DFT results

* KTaO3 (space group Pm-3m), -2% biaxial strain in the (001) plane: SevenNet-l3i5 (machine-learned potential) volume 12.7 Å³ per atom [measured: unstrained KTaO3 (Pm-3m): volume = 12.69 Å³/atom (298 K, diffraction)]
* InSb-IV (space group Cmcm), -0.8% uniaxial strain along [001]: PBEsol volume 26.9 Å³ per atom [measured: unstrained InSb (F-43m): volume = 33.85 Å³/atom (diffraction)]